First-principles data

Cu (Fm-3m), +1.5% uniaxial strain along [001]
functional: PET-OMat-S (machine-learned potential)
volume per atom: 11.8 Å³/atom
experiment: unstrained Cu (Fm-3m): volume = 11.49 Å³/atom (180 K, diffraction)

Lu2Ni8ZnAu (#115)
functional: PET-OMat-S (machine-learned potential)
bulk modulus B: 148 GPa

Sb4SSeTe4, nanosheet
functional: DFT-r2SCAN
remark: doubtful
ionization potential: 5.06 eV

LuCuSn2 (#129)
functional: DFT-PBEsol
remark: without LO-TO splitting
maximum zone-center phonon frequency (no LO-TO splitting): 185 cm^-1

InGa4AlN6 (#143), -1.5% uniaxial strain along [0001]
functional: r²SCAN+D3(BJ)
calculated direct band gap: 2.280 eV

Pt3Ge (#74)
functional: DFT-PBEsol
remark: doubtful: the average over energy may be far from the value at the Fermi level itself, and can even change the other way
DOS near E_F (about ±0.4 eV): 0.331 states/eV per atom

InAl5NSb5 (P3m1)
functional: MACE-MPA-0 (machine-learned potential)
minimum optical phonon frequency ω_min at the Γ point (imaginary modes negative): -178.0 cm^-1

FeRh4AuGa2 (#123), -3% biaxial strain in the (001) plane
functional: DFT-r2SCAN
DOS near E_F (about ±0.2 eV): 0.567 states/eV per atom
spin polarisation of the electronic states near the Fermi level: -7.05 %
maximum site-projected spin moment: 3.329 Bohr magnetons
orbital part of the moment on the most strongly magnetic element: 0.058 Bohr magnetons